{"compound": "rhombohedral SnIn₃Sc₃Se₇", "space_group": "R3", "method": "r²SCAN+rVV10", "cell volume per atom [A^3/atom]": 25.4}
{"compound": "monoclinic Cd₅HgMg₂Li₂", "space_group": "P2₁/m", "method": "r2SCAN", "cell volume per atom [A^3/atom]": 19.8}
{"compound": "tetragonal Ta₂S", "space_group": "P4/nmm", "method": "r²SCAN+rVV10", "cell volume per atom [A^3/atom]": 16.9, "experimental value": "Ta2S (Pbcm): volume 17.35 Å³/atom (diffraction)"}
{"compound": "ThOsI", "space_group": "P-3m1", "method": "r2SCAN", "cell volume per atom [A^3/atom]": 32.4}